Calculated properties

[PET-OMat-S (machine-learned potential)] rhombohedral GeSb2Se2Te2 (space group R-3m), Se-site P, 1 out of 8: substitution energy = 0.82 eV
[WC] orthorhombic iron disulphide, neutral vacant Fe site, 24-atom cell, Fe-rich growth conditions (remark: doubtful: it includes the strain energy of another functional's geometry): formation energy = 3.19 eV
[DFT (PBEsol)] monoclinic HfTiO4 (hafnium titanate) (space group Pc): volume = 10.7 Å³/atom
[SevenNet-l3i5 (machine-learned potential)] rhombohedral MgZnO2 (space group R-3m), neutral vacant Mg site, biaxial ε∥ = +2.4% in (0001) ({111} in cubic indices), 28 atoms/cell, μi from the pure elements: formation energy = 6.55 eV
[DFT (PBEsol)] La2Zr2O7 (space group Fd-3m), Ga substituting for Zr, 1 in 8: lattice constant a = 10.70 Å, mean distance from the doped site to its 6 nearest neighbours = 2.020 Å, change in volume per atom = -1.106 %
[PBE+D3(BJ)] ε-InSe (space group P-6m2), sheet, 1 layer: calculated band gap = 1.68 eV; vs lab value: InSe (P-6m2): optical gap = 1.9 eV (film, 2 layers, 300 K, photoluminescence)
[PET-OMat-S (machine-learned potential)] rhombohedral InGaSe3 (space group R32), Ga-site Al, 1 out of 6: substitution energy = -0.95 eV
[DFT (PBE)] cubic NiAg(110) slab (space group Pm-3m), 8.5 Å thick film: calculated band gap = 0.00 eV
[DFT (PBE)] LiAl3, (100) film, about 10 Å thick, with In for the outermost Al: work function = 4.05 eV
[SevenNet-l3i5 (machine-learned potential)] low cristobalite (silicon dioxide), (001)-oriented surface, 12.4 Å thick film: surface energy = 1.90 J/m2; vs lab value: SiO2 (phase not stated): mean surface energy = 0.3 J/m²
[DFT (PBE)] Pt2GeSi, (100) film, about 8 Å thick ({110} on the underlying tetragonal axes), with Ti for the outermost Ge: work function = 4.57 eV
[DFT (PBEsol)] Ti2WAl9 (space group P4/mmm), neutral Al vacancy (site 1 of 4), 24-atom cell: density of states within about 0.4 eV of the Fermi level = 0.562 states/eV per atom
[DFT (r2SCAN)] tetragonal BaSrTa2O6 (space group P4/mmm): density of states within about 0.4 eV of the Fermi level = 0.247 states/eV per atom
[DFT-LDA] tetragonal TaNbTe8 (space group P422): shear modulus (Hill average) = 20.15 GPa, Young's modulus (Hill average) = 52.69 GPa, highest zone-centre vibration of the computed cell = 224.9 cm⁻¹, Poisson's ratio (Hill average) = 0.308, longitudinal speed of sound in a polycrystal = 3.079 km/s, transverse speed of sound in a polycrystal = 1.623 km/s
[SevenNet-l3i5+D3(BJ) (machine-learned potential)] orthorhombic SnGeSi2O8 (space group Immm), neutral vacant O site (next to 2 Si), 36-atom cell, μi = μi(pure element): formation energy = 3.69 eV
[SevenNet-0 (machine-learned potential)] orthorhombic PdNiGeSi (space group Pmc21), Ni-site Pt, 1 out of 8: substitution energy = -0.16 eV
[DFT (PBEsol)] β-LiPb (space group Pm-3m), (110) surface, 12.4 Å film: surface energy = 0.54 J/m2
[HSE06@PBE] monoclinic InBr3 (indium(III) bromide) (space group C2/m), 2D slab, number of layers: 1: calculated smallest direct gap = 4.058 eV
[DFT (PBEsol)] tetragonal strontium magnesium tungstate(100) slab, 11.1 Å thick film: electron affinity = 3.59 eV
[DFT (PBE)] HfZr2TaS8, neutral vacant S site (site 2 of 4) in a sheet, calculated in a cell of 24 atoms (remark: doubtful): density of states within about 0.4 eV of the Fermi level = 0.404 states/eV per atom
[DFT (PBEsol)] MgGeCS (space group Pmm2), neutral S-on-Ge antisite, 32-atom cell, from the pure elements: formation energy = 1.67 eV
[PBE+D3(BJ)] monoclinic W3MoTeSe7 (space group Pm): volume = 20.9 Å³/atom
[BLYP] orthorhombic LiLaTi2O6 (space group Pmm2), Ti-site Hf, 1 out of 8 (remark: doubtful: it includes the strain energy of another functional's geometry): substitution energy = -0.83 eV
[DFT (PBEsol)] full-Heusler Co2MnGa, neutral Mn antisite on the Co site, calculated in a cell of 32 atoms (remark: doubtful): mean outward shift of the defect site's first shell of neighbours = 0.020 Å, largest shift of a host atom = 0.048 Å
[MACE-MPA-0 (machine-learned potential)] bcc chromium metal(110) slab, 10.0 Å thick film: surface energy = 3.07 J/m2; vs lab value: Cr (bcc, Im-3m): mean surface energy = 2.32 J/m² (best value, extrapolated to 0 K)
[r2SCAN+D3(BJ)] orthorhombic WMoSe4 (space group Pmma): hole mass (harmonic mean over directions) = 0.885 m_e
[DFT (PBEsol)] RuNiGe2 (space group P21), (001) surface, 4.7 Å film: calculated band gap = 0.00 eV
[DFT (PBE)] fcc Ir (space group Fm-3m), neutral C interstitial, 27-atom cell (remark: doubtful: the average over energy may be far from the value at the Fermi level itself, and can even change the other way): density of states within about 0.4 eV of the Fermi level = 0.904 states/eV per atom
[DFT-LDA] spinel ZnGa2O4 (space group Fd-3m), N substituting for O, 6.25% N: net spin moment of the cell = 1 μB, largest spin moment on one atom = 0.211 μB
[Stillinger-Weber (force field)] rhombohedral Hg4ZnSe5 (space group R3m): volume = 26.9 Å³/atom
[DFT (PBEsol)] orthorhombic La3NbO7 (space group Cmcm): lattice constant a = 11.10 Å, lattice constant b = 7.484 Å, lattice constant c = 7.734 Å, density = 6.427 g/cm³, mean distance to the nearest neighbour = 2.148 Å, mean distance from La to its 4 nearest neighbours = 2.403 Å; vs lab value: a = 11.176, b = 7.639, c = 7.761 Å (polycrystal, X-ray diffraction, on the paper's own axes)
[HSE06@PBE] orthorhombic Ta2O5 (tantalum(V) oxide) (space group Cmmm), (010)-oriented surface, 13.0 Å thick film: ionization energy = 6.82 eV